DFT results

| Formula | Symmetry | Method | Isotropic shear modulus [GPa] | Isotropic Young's modulus [GPa] | Isotropic Poisson's ratio | Elastic constant C11 [GPa] | Elastic constant C12 [GPa] | Elastic constant C13 [GPa] | measured |
|---|---|---|---|---|---|---|---|---|---|
| LiGaO2 | Pna21 | revPBE | 46.4 | 116 | 0.254 | 156 | 57.9 | 41.7 | - |
| B1 KI | - | SCAN | 6.79 | 17.3 | 0.277 | 32.0 | 3.4 | 3.4 | shear modulus = 6.01 GPa (rock salt, single crystal, 298 K, Hill average of single-crystal constants, ultrasonic pulse), Young's modulus = 14 GPa, Poisson's ratio = 0.288 (rock salt, single crystal, 298 K, Hill average of single-crystal constants, ultrasonic pulse), C11 = 27.1 GPa (cubic, single crystal, 300 K), C12 = 4.3 GPa (rocksalt) |
| rock salt RbF | - | DFT (r2SCAN) | 14.1 | 36.7 | 0.298 | 64.8 | 13.0 | 13.0 | shear modulus = 12.84 GPa (rock salt, 295 K, Hill average of single-crystal constants, ultrasonic pulse), Young's modulus = 33.35 GPa (NaCl structure, polycrystal, 298 K, Voigt-Reuss-Hill average of single-crystal constants, from single-crystal elastic constants), Poisson's ratio = 0.303 (rock salt, single crystal, 300 K, Hill average from single-crystal constants, ultrasonic pulse), C11 = 55.3 GPa (295 K), C12 = 12.55 GPa (NaCl structure, single crystal, adiabatic, extrapolated to 0 K) |
| tiemannite (HgSe) | - | r²SCAN+rVV10 | 12.6 | 34.9 | 0.391 | 61.8 | 49.2 | 49.2 | shear modulus = 14.8 GPa (isotropic average of measured elastic constants), Poisson's ratio = 0.361 (isotropic average of measured elastic constants), C11 = 69 GPa (0 K, 10 MHz ultrasonic pulse-echo), C12 = 44 GPa (cubic) |
| α-Al | - | r²SCAN0 | 47.3 | 122 | 0.287 | 162 | 61.9 | 61.9 | shear modulus = 25 GPa (approximate), Young's modulus = 70 GPa (bulk), Poisson's ratio = 0.33 (fcc), C11 = 112 GPa (single crystal, 293 K), C12 = 61.3 GPa (cubic, single crystal, 298 K) |
| NaCl-type YSb | - | rVV10 | 35.9 | 89.7 | 0.249 | 143 | 17.8 | 17.8 | - |
| spinel CdCr2Se4 | Fd-3m | AM05 | 26.0 | 69.6 | 0.339 | 95.7 | 60.1 | 60.1 | - |
| γ-CuI | - | optB88-vdW | 13.8 | 37.3 | 0.350 | 51.6 | 36.2 | 36.2 | C11 = 45.1 GPa (sphalerite), C12 = 30.7 GPa (sphalerite) |
| xenotime-type LuPO₄ | - | r²SCANh | 76.8 | 199 | 0.298 | 308 | 33.3 | 108 | shear modulus = 73.3 GPa (Hill average of elastic constants measured by Brillouin scattering), Young's modulus = 192.1 GPa (Hill average of elastic constants measured by Brillouin scattering), Poisson's ratio = 0.31 (Hill average of elastic constants measured by Brillouin scattering), C11 = 320 GPa (Brillouin scattering), C12 = 36 GPa (Brillouin scattering), C13 = 115 GPa (Brillouin scattering) |
| AlSb | F-43m | DFT (r2SCAN) | 32.7 | 81.9 | 0.254 | 86.1 | 40.2 | 40.2 | shear modulus = 32.5 GPa (isotropic average), Young's modulus = 79.4 GPa (zincblende, isotropic polycrystal average), Poisson's ratio = 0.26 (polycrystal, 298 K), C11 = 88 GPa, C12 = 44.27 GPa (single crystal, 300 K) |
| C15 NbCr₂ | - | rev-vdW-DF2 | 58.8 | 163 | 0.385 | 304 | 202 | 202 | shear modulus = 81.7 GPa (experiment quoted from Thoma et al. 1997), Young's modulus = 214.1 GPa (experiment quoted from Chu et al. 1995), Poisson's ratio = 0.32 (experiment quoted from Thoma et al. 1997) |
| hexagonal ZnS | - | r²SCAN+D3 | 35.2 | 92.4 | 0.310 | 131 | 61.9 | 47.4 | shear modulus = 33.3 GPa (single crystal), Young's modulus = 87.3 GPa (single crystal), Poisson's ratio = 0.31 (single crystal), C11 = 124 GPa (single crystal, ultrasonic), C12 = 66.3 GPa, C13 = 50.9 GPa |